Crystal, Space group, System, measured, Method, Remark, Result
CdRb4P2, R-3m, -, -, HSE06 hybrid DFT, -, theoretical band-gap energy 1.3 eV
NbSe2, P63/mmc, "wavelength: 633, thickness: 200", -, r2SCAN meta-GGA, -, chroma in the L*a*b* color space 10; flat-surface solar absorptance 65 %; daylight transmittance at a film thickness of 200 nm 1 %; spectral bandwidth of optical hyperbolicity 0.07 eV; variation of reflectance R with polarisation at 633 nm 3 points
Sr(N3)2, R-3m, -, -, r2SCAN meta-GGA, -, magnetic moment per atom 0.0 μ_B/atom
HfTaPb5Te, P4/nmm, -, -, DFT (PBEsol), -, atomic volume 27 Å^3/atom
SnUTe, P4/nmm, -, -, DFT (PBEsol), -, formation enthalpy -0.4 eV atom⁻¹
Ga3SbSe2Br2, Imm2, -, -, HSE06 hybrid DFT, -, atomic volume 33 Å^3/atom
AlSiP3, Pnma, -, volume = 17.61 Å³/atom (diffraction), r2SCAN meta-GGA, -, atomic volume 18 Å^3/atom
PaNdO4, I41/amd, -, -, r2SCAN meta-GGA, -, high-frequency dielectric constant 5.12; lowest zone-center optical phonon frequency 95 cm-1; highest optical phonon frequency for q → 0 including the nonanalytic term 638 cm-1; mean polar phonon frequency 239 cm-1
CsAl2S3Br, C2, -, -, r2SCAN+rVV10, -, theoretical band-gap energy 4.2 eV
TiRa2O4, I4/mmm, -, -, HSE06 hybrid DFT, -, magnetic moment per atom 0.0 μ_B/atom
Al6Cu8Li15, R-3m, -, -, r2SCAN meta-GGA, -, calculated density 3.26 g/cc; E_hull (compound itself excluded from the hull) 28 meV per atom; E_coh 2.76 eV atom⁻¹; D(EF) 0.31 per eV per atom
ScYB4C4, P4/m, -, -, r2SCAN meta-GGA, -, magnetic moment per atom 0.0 μ_B/atom
SnCsI2Cl, Pmc21, -, -, G₀W₀@r2SCAN (with r2SCAN's spin-orbit coupling added), -, theoretical minimum direct band gap (G0W0+SOC) 1.77 eV; theoretical minimum direct gap minus fundamental gap from G0W0 with spin-orbit coupling 0.00 eV
Ba4HgBi2, I4/mcm, -, -, r2SCAN+rVV10, -, calculated density 6.55 g/cc; E_hull (compound itself excluded from the hull) 188 meV per atom; E_coh 2.94 eV atom⁻¹; D(EF) 0.39 per eV per atom
monoclinic NbAlO4, C2/m, -, -, r2SCAN meta-GGA, -, high-frequency dielectric constant 3.83; lowest zone-center optical phonon frequency 134 cm-1; highest optical phonon frequency for q → 0 including the nonanalytic term 1037 cm-1; mean polar phonon frequency 351 cm-1
KNO2, Imm2, -, -, r2SCAN meta-GGA, without LO-TO splitting, highest Γ-point phonon frequency 1355 cm-1